First-principles data

Q: What does DFT (LDA) give for CsLiNb₂O₆ (space group R32, no. 155)?
A: The calculated VBM–CBM gap is 1.5 eV.

Q: What does DFT-PBE give for In3P2As (space group I-4m2)?
A: The calculated VBM–CBM gap is 0.3 eV.

Q: What does HSE06@PBE give for K₂BiAsSnS₆ (space group P3, no. 143) (+2% (0001) biaxial strain)?
A: The calculated VBM–CBM gap is 1.7 eV.

Task: estimate the HSE06@PBE result for Si2CO6 (space group C2) (+2% uniaxial strain along [010], other dimensions held).
Answer: calculated VBM–CBM gap 7.9 eV

Q: What does DFT-PBEsol give for MgZnO₂ (space group P3m1, no. 156) (under 16 GPa)?
A: The calculated VBM–CBM gap is 1.4 eV.
As measured, MgZnO2 (alloy, P63mc) has a band gap of 4.5 eV (film).

Task: estimate the MS2 result for BaPbHf₂O₆ (space group P4/mmm, no. 123) (-1% (001) biaxial strain).
Answer: calculated VBM–CBM gap 3.7 eV

Q: What does revPBE give for K₂SnI₆ (space group P4/mnc, no. 128)?
A: The calculated VBM–CBM gap is 0.7 eV.

Q: What does DFT (LDA) give for SnSi₂O₆ (space group C2, no. 5) (+2.4% (010) biaxial strain)?
A: The calculated VBM–CBM gap is 3.0 eV.